Nb5Ir7 in Pmm2, at 4 GPa by DFT-r2SCAN (remark: doubtful: the average over energy may be far from the value at the Fermi level itself, and can even change the other way) → density of states within about 0.4 eV of the Fermi level 0.768 states/eV per atom
GdPtPO in P4/nmm by DFT-PBEsol → density of states within about 0.2 eV of the Fermi level 0.411 states/eV per atom, spin polarisation near the Fermi level -19.79 %, largest spin moment on one atom 6.748 μB
Cr₃Co intermetallic in Pm3̄n, uniaxial strain ε = +0.8% along [001] by DFT-PBEsol → density of states within about 0.2 eV of the Fermi level 1.449 states/eV per atom, spin polarisation near the Fermi level -9.29 %, largest spin moment on one atom 0.684 μB, magnetocrystalline anisotropy (positive for an easy axis) -0.003 meV/atom, magnetocrystalline anisotropy per volume (positive for an easy axis) -0.051 MJ/m³, orbital moment of the most magnetic element 0.035 μB
Zr₂V₂B₃ (zirconium vanadium boride) in C2/m, under biaxial strain of +1% in the (010) plane by DFT-PBEsol → volume 14 Å³ per atom
Sr₂CrO₃H in Immm by r2SCAN+rVV10 (remark: not the ground state) → density of states within about 0.2 eV of the Fermi level 0.117 states/eV per atom, spin polarisation near the Fermi level 100 %, largest spin moment on one atom 2.771 μB
WS3 in Pbcn, at 1.5 GPa by TM → hole mass (harmonic mean over directions) 1.126 m_e
CrCu₅ intermetallic in P4/mmm by PBEsol+DMFT (remark: not the ground state) → largest lasting moment of a d shell in the paramagnet 0.862 μB, largest instantaneous moment of a d shell 2.295 μB, mass enhancement of the quasiparticles 1.493
Ag₂InSbSe₄ in Cmme by DFT (LDA) (remark: doubtful: it includes the strain energy of another functional's geometry) → formation energy -0.2 eV per atom
C₄H₇BrAtNS₂ in Cc by DFT-HSE06 → mean distance from the At site to its 2 nearest neighbours 2.736 Å
ZrB₁₂ (zirconium boride) in Fm3̄m, under biaxial strain of +1% in the (001) plane by MACE-MPA-0 (machine-learned potential) → energy relative to the unstrained cell 1.843 meV/atom, mean in-plane stress, positive in tension 3.764 GPa
2H-PbI₂ by r2SCAN+rVV10 (remark: without LO-TO splitting) → highest zone-center phonon 114 cm⁻¹; vs measured: PbI2 (layered hexagonal, P-3m1): highest zone-centre phonon 94.1 cm⁻¹ (film, 300 K, Raman)
Pd5Cu3 in P4/mmm, +0.75% shear strain between [100] and [001] by DFT-PBEsol → density of states within about 0.2 eV of the Fermi level 1.123 states/eV per atom, energy relative to the unstrained cell 0.231 meV/atom, shear stress 0.739 GPa
Pb₃Se₄ (lead selenide) in C2/m, using the Sn₃Se₄ cell parameters by DFT-HSE06 → calculated band gap 0.0 eV
Ge₂Te₃ in P3̄1m, under uniaxial strain of +1.5% in the [0001] direction, other dimensions fixed by DFT (LDA) → density of states within about 0.2 eV of the Fermi level 0.421 states/eV per atom
Ag₂GeTe₃ in Cmc2₁ by DFT-HSE06 → longest distance from Te to its first shell of neighbours 2.820 Å
scheelite-type LuVO₄ in I4₁/a, under biaxial strain of +1.6% in the (001) plane, other dimensions fixed by DD-RSH-CAM → calculated band gap 5.5 eV; vs measured: LuVO4 (I41/amd): optical gap 3.76 eV (at an unstated temperature, by optical absorption, on a single crystal)
SnGeSeTe in P21/m by r2SCAN+rVV10 → calculated smallest direct gap 0.544 eV
Ta₄InSnC₂ (tantalum indium tin carbide) in P6̄m2 by DFT-PBEsol (remark: without LO-TO splitting) → highest zone-center phonon 678 cm⁻¹
SbTeO in I4/mmm by SevenNet-l3i5 (machine-learned potential) → lowest optical phonon at the zone centre (negative if imaginary) -69.90 cm⁻¹
Pb₃Ge₁₂Si in R3m by PET-MAD-S 1.6 (machine-learned potential) → bulk modulus 54 GPa
GaAlSbAs in Pmm2 by HSEsol → calculated band gap 0.7 eV
D03 Mn₃Si, under biaxial strain of +1% in the (001) plane by MVS → magnetic moment 1.8 μB per atom
PtNi2CuAl4 in P4mm by DFT-HSE06 → volume 13 Å³ per atom
alpha-quartz GeO₂ in P3₁21 by ωB97X → calculated band gap 10.6 eV; vs measured: band gap 6.6 eV (hexagonal, quartz type)